| crystal | symmetry | system | experimental value | method | remark | result |
|---|---|---|---|---|---|---|
| w-InN | - | - | Vickers hardness 11.2 GPa, Debye temperature 660 K (calorimetric, fit over narrow temperature range, heat capacity Debye fit); InN (P63mc): C44 55 GPa (film, grazing-incidence inelastic x-ray scattering) | PBE | doubtful | C44 46.30 GPa; VRH Poisson's ratio 0.313; empirically predicted hardness H_V 7.890 GPa; longitudinal sound velocity v_l (polycrystalline) 5.357 km/s; transverse sound velocity v_t of the polycrystalline aggregate 2.795 km/s; elastic Debye temperature θ_D 369.5 K |
| hafnium titanium zirconium sulfide (HfTiZr2S8) | C222, No. 21 | - | - | GFN1-xTB (tight binding) | - | cell volume per atom 23.2 Å³ per atom |
| Al3In3AsSb5 | Pmm2, No. 25 | - | - | r2SCAN | - | orientationally averaged effective hole mass (harmonic average) 0.129 mₑ |
| ordered Sn0.1Ge0.9 | Imm2, No. 44 | - | - | AM05 | doubtful: it includes the strain energy of another functional's geometry | enthalpy of formation 0.03 eV atom⁻¹ |
| SnGeSi6O16 | C2, No. 5 | +2% biaxial (010) strain at constant perpendicular cell length | - | rigid-ion Morse (force field) | - | elastic strain energy 0.943 meV per atom; half-trace of the in-plane stress tensor (compression negative) 0.483 GPa |
| hafnium molybdenum nitride (HfMoN2) | P-3m1, No. 164 | - | - | LDA | - | minimum optical phonon frequency ω_min at the Γ point (imaginary modes negative) 159.8 cm⁻¹ |
| Al5InN3P3 | P3m1, No. 156 | - | - | PBEsol | - | enthalpy of formation -0.53 eV atom⁻¹ |
| SiC | P63/mmc, No. 194 | - | - | PW91 | - | near-Fermi-level density of states (DOS, window half-width ≈ 0.2 eV) 0.111 states/eV per atom |